{"compound": "NbSSe", "system": "sheet", "method": "WC+SOC", "calculated energy band gap [eV]": 0.0}
{"compound": "NaLaO2", "space_group": "#166", "method": "DFT-PBEsol", "calculated energy band gap [eV]": 4.1}
{"compound": "SrScB4C4", "space_group": "#83", "system": "uniaxial [110] strain of -3%", "method": "PBE+SOC", "calculated energy band gap [eV]": 0.0}
{"compound": "Al2InGaO6", "space_group": "#146", "system": "uniaxial [11-20] strain of -1.6%", "method": "HSE06@PBE", "calculated energy band gap [eV]": 4.8}
{"compound": "VHfS4", "space_group": "#10", "method": "DFT-PBE", "calculated energy band gap [eV]": 0.0}
{"compound": "ZnSnO2", "space_group": "#99", "system": "at 6 GPa", "method": "B3LYP", "calculated energy band gap [eV]": 1.9}
{"compound": "w-BN", "space_group": "P63mc", "method": "non-SCC DFTB (tight binding)", "calculated energy band gap [eV]": 8.8, "experimental value": "BN (hexagonal, P63/mmc): band gap = 5.96 eV (quasi-direct)"}
{"compound": "YAlO3", "space_group": "#194", "system": "with the lattice vectors of YScO3", "method": "DFT-PBE", "calculated energy band gap [eV]": 2.7}
{"compound": "Fe6PtNi", "space_group": "#123", "system": "+2% equibiaxial strain in (001)", "method": "optB88-vdW", "calculated energy band gap [eV]": 0.0}
{"compound": "Sr2HfZrO6", "space_group": "#83", "method": "DFT (r2SCAN)", "calculated energy band gap [eV]": 4.0}
{"compound": "Ga2PAs", "space_group": "Cm", "method": "hybrid DFT (HSE06)", "calculated energy band gap [eV]": 2.0, "experimental value": "Ga2PAs (alloy, F-43m): band gap = 2.0 eV (300 K)"}
{"compound": "Sc2GaAlN4", "space_group": "#8", "system": "ε_biax = -4.5% in the (001) plane, all other strains zero", "method": "r²SCAN+rVV10", "calculated energy band gap [eV]": 1.4}
{"compound": "diamond cubic Si", "method": "DFT (r2SCAN)", "calculated energy band gap [eV]": 0.8, "experimental value": "band gap = 1.12 eV (diamond structure)"}
{"compound": "Ga3AlN4", "space_group": "#156", "system": "+1.2% shear deformation between [0001] and [1-100]", "method": "DFT-PBE", "calculated energy band gap [eV]": 2.3, "experimental value": "Ga3AlN4 (alloy, P63mc): band gap = 3.95 eV (film, 106 nm, 300 K, spectroscopic ellipsometry)"}
{"compound": "Cs2ScTlCl6", "space_group": "#225", "system": "ε_biax = +1.6% in the (001) plane, all other strains zero", "method": "DFT-PBEsol", "calculated energy band gap [eV]": 3.4}
{"compound": "B2NAs", "space_group": "#12", "system": "-1% equibiaxial strain in (001)", "method": "GFN1-xTB (tight binding)", "calculated energy band gap [eV]": 0.0}
{"compound": "SnSi2Ge3", "space_group": "#44", "method": "GW (G0W0@PBEsol)", "calculated energy band gap [eV]": 0.7}
{"compound": "elpasolite Cs2AgInCl6", "system": "uniaxial [111] strain of -2%", "method": "DFT-PBEsol", "calculated energy band gap [eV]": 0.8}
{"compound": "Ga2AlP3", "space_group": "#119", "system": "with the lattice vectors of Ga2AlAs3", "method": "rSCAN", "calculated energy band gap [eV]": 1.7}
{"compound": "PtNiSi", "space_group": "#216", "system": "at 20 GPa", "method": "AM05", "calculated energy band gap [eV]": 0.0, "experimental value": "PtNiSi (P-62m) at ambient pressure: band gap = 0 eV (metallic, no gap)"}
{"compound": "PbZrO3", "space_group": "#38", "method": "HSEsol", "calculated energy band gap [eV]": 3.6}
{"compound": "Al3GaP4", "space_group": "Cm", "system": "+3.6% uniaxial strain along [010]", "method": "HSE06@PBE", "calculated energy band gap [eV]": 2.0}
{"compound": "Sc3AlO6", "space_group": "#146", "method": "hybrid DFT (HSE06)", "calculated energy band gap [eV]": 6.2}
{"compound": "VTaO4", "space_group": "#115", "system": "at 4.5 GPa", "method": "hybrid DFT (HSE06)", "remark": "doubtful: the step to a band edge, which was taken from another method's bands, may not hold here", "calculated energy band gap [eV]": 2.6}